Simulation summary

* LiOTeY (No. 156): GW (G₀W₀@PBE) computed smallest direct gap 1.409 eV
* B2 GaRu (No. 221): rev-vdW-DF2 bulk modulus 206 GPa
* Cl$_{2}$SSr$_{2}$ (No. 72): PBE hole mass (harmonic mean over directions) 5.023 m_e
* GaN$_{2}$Y (No. 156): LDA density 5.439 g/cm³, mean distance to the nearest neighbour 2.002 Å, lattice constant a 3.484 Å, lattice constant c 5.421 Å, mean distance from the Y site to its 4 nearest neighbours 2.179 Å
* In$_{2}$Ni$_{9}$Y (No. 127): PBE lattice constant a 8.220 Å, lattice constant c 4.836 Å; vs measured: a = 8.216, c = 4.827 Å (superstructure to Ce(Mn0.55Ni0.45)11 type)
* GeO$_{4}$Si (No. 65): revPBE+D3(BJ) hole mass (harmonic mean over directions) 1.312 m_e
* ScBiO2Te (I4mm): MACE-MPA-0+D3(BJ) (machine-learned potential) shear modulus (Hill average) 37.01 GPa, Young's modulus (Hill average) 97.90 GPa, elastic constant C11 154.9 GPa, elastic constant C12 79.20 GPa, elastic constant C13 57.65 GPa, elastic constant C33 135.8 GPa
* carborundum (SiC) (No. 194), at 10 GPa: WC computed band gap 0.00 eV; vs measured: SiC (4H polytype, P63mc) at ambient pressure: band gap = 3.26 eV
* HfO$_{5}$W (No. 6), ε$_{biax}$ = -3% in the (100) plane: PBE computed smallest direct gap 1.717 eV
* Ca2TiSnO6 (P4/mmm): r2SCAN computed smallest direct gap 2.922 eV
* O$_{8}$Si$_{3}$Sn (No. 44): PBE+D3 mean electron effective mass 0.36 m_e
* silicon dioxide (SiO$_{2}$) (No. 9), at 4 GPa: MACE-MPA-0 (machine-learned potential) volume 13.7 Å³/atom; vs measured: SiO2 (Cc) at ambient pressure: volume = 14.74 Å³/atom (diffraction)
* WMoS2Te2 (P3m1), at 4 GPa: r2SCAN (remark: doubtful: so small a gap may close between the k-points) computed band gap 0.10 eV
* Ga2Al2GeO8 (C2/m), +2% uniaxial strain along [001], other dimensions held: MACE-MPA-0+D3(BJ) (machine-learned potential) energy relative to the unstrained cell 4.346 meV/atom, uniaxial stress, positive in tension 6.601 GPa
* Ga$_{2}$N$_{5}$Sc$_{2}$Y (No. 44), -1.6% uniaxial strain parallel to [001]: LDA hole mass (harmonic mean over directions) 0.445 m_e, energy relative to the unstrained cell 3.065 meV/atom, uniaxial stress, positive in tension -5.706 GPa
* tungstic oxide (WO$_{3}$) (No. 221), -1% uniaxial strain parallel to [110]: PBEsol energy relative to the unstrained cell 1.047 meV/atom, uniaxial stress, positive in tension -2.309 GPa